Computed values

| crystal | space group | case | observed | theory | remark | result |
|---|---|---|---|---|---|---|
| trigonal ZnCdMgTe3 | No. 156 | - | - | GW (G0W0 from PBE) | - | calculated minimum direct band gap 1.716 eV |
| monoclinic Ag3LiI4 | No. 12 | - | - | GGA-PBE | - | average volume per atom 29.0 Å³/atom |
| monoclinic ZnCd2Cl6 | No. 12 | under biaxial strain of +1.6% in the (010) plane, other dimensions fixed | - | LDA | doubtful | harmonic mean of the directional hole effective masses 1.681 m₀ |
| cubic Sn3Na | No. 221 | -1.2% [001] uniaxial strain | - | LDA | doubtful | avg. Fermi velocity vF 7.440 10⁵ m/s |
| Pd2Ge | P63/mmc | - | - | r²SCAN | doubtful: the k-mesh, or the interpolation on it, may be too coarse | density of states within about 0.2 eV of the Fermi energy 0.467 states/eV per atom |
| monoclinic In5PAs2Sb2 | No. 8 | - | - | GGA-PBE | - | In-site bond length averaged over the 4 nearest neighbours 2.740 Å |
| YAlO3 | R-3c | +1.5% biaxial strain in the (0001) plane | - | HSE06@PBE | - | calculated band gap 6.77 eV |
| hexagonal GeSi4C7 | No. 174 | - | - | PET-MAD-S 1.6+D3(BJ) (machine-learned potential) | doubtful: it relaxed to a cell whose proportions differ from the given one's by over 8% | C44 4.96 GPa; Voigt-Reuss-Hill Poisson ratio ν_VRH 0.262 |
| PdPtSn8 | C222 | - | - | r²SCAN | - | average volume per atom 24.1 Å³/atom |
| cubic Co3O4 | - | - | - | GGA-PBE | - | calculated minimum direct band gap 0.270 eV |
| trigonal Al2Hf4CN | No. 164 | - | - | GGA-PBE | - | density of states within about 0.2 eV of the Fermi energy 0.359 states/eV per atom |
| MnP-type NiSi | Pnma | +2% biaxial strain in the (001) plane | unstrained NiSi (Pnma): volume = 12.09 Å³/atom (diffraction) | PET-OMat-S (machine-learned potential) | - | average volume per atom 12.3 Å³/atom |
| monoclinic Al2GaInN4 | No. 6 | (001) in-plane biaxial strain of +1% | - | GGA-PBE | - | electron effective mass m* 0.20 m₀ |
| tetragonal BiPrS2Cl2 | No. 99 | - | - | HSE | - | magnetic moment 0.33 Bohr magnetons per atom |
| monoclinic ZnHgS2 | No. 8 | +3% [010] uniaxial strain | - | GGA-PBEsol | - | harmonic mean of the directional hole effective masses 0.213 m₀; strain-induced change in total energy 3.627 meV per atom; axial stress under uniaxial loading (tensile positive) 1.767 GPa |
| orthorhombic WTa3Se8 | No. 44 | - | - | PBE+D3(BJ) | doubtful | density of states within about 0.4 eV of the Fermi energy 0.559 states/eV per atom |
| B2 CoTi | Pm-3m | - | Debye temperature = 400 K (from elastic constants, quoted from Siethoff) | GGA-PBEsol | - | Debye characteristic temperature from elastic data 397.9 K |
| InF3 | R-3c | at 5 GPa | InF3 (VF3 type, R-3c) at ambient pressure: a = 5.419, c = 14.43 Å; InF3 (hexagonal, R-3c) at ambient pressure: density = 4.39 g/cm³ (298 K) | r²SCAN | - | unit-cell edge length a 4.931 Å; lattice constant c 14.75 Å; crystallographic density Dx 5.513 g/cm^3; ⟨dNN⟩ 2.067 Å; minimum first-shell distance around F 2.067 Å; distance from F to its farthest first-shell neighbor 2.067 Å |
| hexagonal BN | No. 187 | - | BN (F-43m): volume = 5.91 Å³/atom (diffraction) | GFN1-xTB (tight binding) | - | average volume per atom 9.3 Å³/atom |
| ilmenite (FeTiO3) | - | - | ordered moment = 4 μB (ilmenite, for Fe) | WC | - | density of states within about 0.2 eV of the Fermi energy 0.395 states/eV per atom; near-EF spin polarization -100 %; largest local spin magnetic moment μ_spin 3.515 μ_B |
| rhombohedral Sb | - | (10-10) in-plane biaxial strain of -2% | unstrained Sb (A7, R-3m): a = 4.307, c = 11.273 Å (299 K); unstrained Sb (alpha (grey), rhombohedral, R-3m): density = 6.68 g/cm³ (298 K) | GGA-PBE | - | lattice constant c 11.25 Å; crystallographic density Dx 6.529 g/cm^3; ⟨dNN⟩ 2.935 Å; minimum first-shell distance around Sb 2.935 Å; distance from Sb to its farthest first-shell neighbor 2.981 Å; lattice strain perpendicular to the (10-10) planes 1.524 % |
| Al3SbAs2 | I-4m2 | - | - | r2SCAN+rVV10 | - | calculated minimum direct band gap 1.575 eV |
| wurtzite AlN | No. 186 | +1% [0001] uniaxial strain | unstrained AlN (wurtzite, P63mc): static permittivity = 8.5 (approximate) | GGA-PBEsol | - | low-frequency dielectric constant 8.7 |
| monoclinic Sn2Cu2AgPd3 | No. 6 | (001) in-plane biaxial strain of +0.8% | - | GGA-PBE | - | unit-cell edge length a 5.060 Å; lattice parameter b 4.594 Å; lattice constant c 5.668 Å; crystallographic density Dx 9.977 g/cm^3; ⟨dNN⟩ 2.746 Å; minimum first-shell distance around Cu 2.736 Å |
| rhombohedral AlScO3 | No. 155 | +2.4% [0001] uniaxial strain | - | HSE | - | calculated band gap 6.35 eV |
| cubic W | No. 229 | - | - | rSCAN | - | density of states within about 0.2 eV of the Fermi energy 0.447 states/eV per atom; avg. Fermi velocity vF 8.508 10⁵ m/s |
| trigonal HgMnSSe | No. 156 | 0.5 GPa | - | PET-OMat-S (machine-learned potential) | - | average volume per atom 26.1 Å³/atom |
| hexagonal ZrS2 | No. 186 | - | - | PBE+D3(BJ) | - | electron effective mass m* 0.62 m₀ |
| rhombohedral Zn4CdS5 | No. 160 | (0001) in-plane biaxial strain of +2.4% | - | GGA-PBEsol | - | average volume per atom 20.9 Å³/atom |
| tetragonal Zn5MgSb4 | No. 111 | - | - | r²SCAN | - | calculated band gap 0.00 eV |
| HfVN2 | P-6m2 | - | - | PET-OMAD-S (machine-learned potential) | - | lowest optical phonon frequency at Γ (imaginary shown as negative) 168.4 cm-1 |
| Cr2Te3 | R-3 | - | - | MACE-MPA-0 (machine-learned potential) | without LO-TO splitting | highest optical phonon frequency at Γ 216 cm-1 |